Simulation summary

With r2SCAN meta-GGA, we obtain for a VNa4O4(011) slab [P-1] (remark: may be polar) an E_surf of 0.53 J m⁻².
Calculations on half-Heusler SnInLi [F-43m] with r2SCAN meta-GGA yield an E_form of -0.27 eV per atom.
With r2SCAN meta-GGA, we obtain for the (0001) surface of Ta2Ni3Ga [P63/mmc] a WF of 4.28 eV.
Calculations on Cd2Ge2As3P [C2] with HSE06 hybrid DFT yield a computed smallest direct band-gap energy E_g,dir of 0.82 eV.
Calculations on the (001) surface of BiO2 [C2/c] with r2SCAN+rVV10 yield an E_surf of 1.01 J m⁻².
Experimentally, La (Fm-3m) has a volume of 37.30 Å³/atom (diffraction). Calculations on face-centered cubic La with r2SCAN meta-GGA yield a V/N of 37.0 Å³/atom.
With r2SCAN meta-GGA, we obtain for Ga3SiCN3 [P3m1] a V/N of 11.1 Å³/atom.
Calculations on MnSeO3 [Pnma] with r2SCAN+U yield a D_calc of 4.87 g cm⁻³ and an energy above the convex hull of competing phases of 10 meV/atom.
Calculations on γ′-Co3Ta with OFR2 yield a net magnetic moment μ of 0.00 Bohr magnetons per atom.
Calculations on BaNi3V2O10H2 [R-3m] with r2SCAN+U yield a bulk modulus K of 102 GPa.
Calculations on C2F6 [C2/m] with r2SCAN+D4 yield a bulk modulus K of 8 GPa.
Calculations on (C4H4N2)(C2I2) [P-1] with HSE06 hybrid DFT yield a computed band gap E_g of 3.38 eV.
With HSE06 hybrid DFT, we obtain for Al2Zn3S6 [R3] a V/N of 21.1 Å³/atom.
With AFQMC on cohesion (with the RPA's size correction), we obtain for ilmenite SnZnO3 a cohesive energy from auxiliary-field quantum Monte Carlo of 4.39 eV per atom and a fraction of the cohesive energy due to electron correlation of 45 %.
Calculations on Chevrel-phase Mo6BaS8 with r2SCAN meta-GGA (remark: the magnetic order is undecided) yield a net magnetic moment μ of 0.13 Bohr magnetons per atom.
With r2SCAN+U, we obtain for FeLiGeO4 [R3] a net magnetic moment μ of 0.00 Bohr magnetons per atom.